DFT results

formula; symmetry; case; expt.; functional; remark; result
KNaCdSnS4; I-4; -; -; DFT-HSE06; -; formation energy from the elements -0.9 eV atom⁻¹
Sc4FeCo; P4/mmm; -; -; DFT-PBEsol; -; "optical reflectivity at a wavelength of 589 nm 50.01 %; optical constant n at 589 nm 3.217; extinction coefficient k at 589 nm 2.821; optical constant n at 193 nm 0.731"
Sc4Te3S4; C2/m; -; -; OFR2; doubtful: it includes the strain energy of another functional's geometry; formation energy from the elements -1.6 eV atom⁻¹
CuO; P42/mmc; +2.25% biaxial strain in the (110) plane; -; PET-OMAD-S (machine-learned potential); -; "E(ε) − E(0) 3.638 meV atom⁻¹; average in-plane normal stress (+ tensile, − compressive) 2.437 GPa"
Ti2GaN; R-3m; -; -; PBEsol+SOC; -; calculated band-gap energy 0.0 eV
YAg2Ga2; I4/mmm; external pressure of 5 GPa; -; vdW-DF; -; density of electronic states g(E) within roughly 0.2 eV on either side of the Fermi level 0.515 states/eV per atom
C2H8IN; C2/m; at 1.5 GPa; -; mTASK; -; calculated band-gap energy 7.9 eV
MoCo4Al5; P4/mmm; -1.2% (001) biaxial strain; -; DFT-PBEsol; -; average volume per atom 12 Å³ per atom
GaBr2; C2/m; at 6 GPa; -; G0W0+BSE; -; "optical reflectivity at a wavelength of 589 nm 15.02 %; optical constant n at 589 nm 2.265"
Sr2Pd2Al; Fdd2; +1% (001) biaxial strain; -; DFT (LDA); -; calculated band-gap energy 0.0 eV
Nb2VNi; Ama2; +0.8% uniaxial strain along [010]; -; DFT-r2SCAN; -; "a-axis lattice constant 4.980 Å; length of lattice vector b 7.017 Å; c 6.908 Å; calculated density 8.129 g/cc; average nearest-neighbor distance 2.521 Å; distance from vanadium to the closest atom in its first coordination shell 2.446 Å"
Sc2RhCu; Fm-3m; -; -; DFT-r2SCAN; -; "second-order elastic constant C44 48.34 GPa; Poisson's ratio ν_H in the Hill approximation 0.340; isotropic aggregate V_P 5.301 km/s; shear sound speed (polycrystalline) 2.610 km/s; elastic Debye temperature θ_D 340.8 K"
Zr3Co4Ge4; Immm; -; -; DFT-PBEsol; -; density of electronic states g(E) within roughly 0.4 eV on either side of the Fermi level 0.741 states/eV per atom
ZrGaCd2; I4/mmm; -; -; DFT-PBEsol; -; "density of electronic states g(E) within roughly 0.2 eV on either side of the Fermi level 0.700 states/eV per atom; mean magnitude of the group velocity on the Fermi surface 4.844 10⁵ m/s"
Re2IrNi3Ga2; P-4m2; -; -; DFT-PBEsol; -; "calculated density 14.36 g/cc; average nearest-neighbor distance 2.564 Å; a-axis lattice constant 3.740 Å; c 7.280 Å; ⟨d⟩ from the Re site to its 12 NNs 2.622 Å"
ZrSiTe; -; sheet, uniaxial Δa/a_0 = +3% at fixed transverse dimensions, with a the shortest lattice vector; -; DFT-PBEsol; -; vacuum work function 4.8 eV
CaCu3O4; Cmmm; -; -; WC; doubtful: it includes the strain energy of another functional's geometry; formation energy from the elements -1.2 eV atom⁻¹
wurtzite CdTe; P63mc; -; CdTe (F-43m): highest zone-centre phonon = 141 cm⁻¹ (Raman scattering); DFT-r2SCAN; without LO-TO splitting; ω_max(Γ) 143 cm^-1
AgHg2AlSe2S2; P1; -; -; TM; doubtful: it includes the strain energy of another functional's geometry; formation energy from the elements -0.4 eV atom⁻¹
ZrSnSe4; P2/m; -; -; rev-vdW-DF2; -; formation energy from the elements -0.8 eV atom⁻¹
CaGe2P2; R-3m; -1.6% (0001) biaxial strain; -; r2SCAN-L; -; density of electronic states g(E) within roughly 0.2 eV on either side of the Fermi level 0.075 states/eV per atom
FeCoMn; Pnma; -; -; PBEsol+DMFT; -; "largest long-lived d-shell local moment in the paramagnetic state 0.391 μ_B; maximum equal-time d-shell moment 2.093 μ_B; quasi-particle mass in units of the bare band mass 1.537"
Zr8Rh2FeNi; P4212; -0.75% biaxial strain in the (001) plane; -; MACE-MPA-0 (machine-learned potential); -; "E(ε) − E(0) 1.358 meV atom⁻¹; average in-plane normal stress (+ tensile, − compressive) -1.490 GPa"
TiO2(B); C2/m; +1% uniaxial strain along [100], other dimensions held; unstrained TiO2 (anatase, I41/amd): electron mass = 1 m_e (smallest effective mass, slightly oxygen-deficient); DFT-PBEsol; -; m_e* 2.04 m0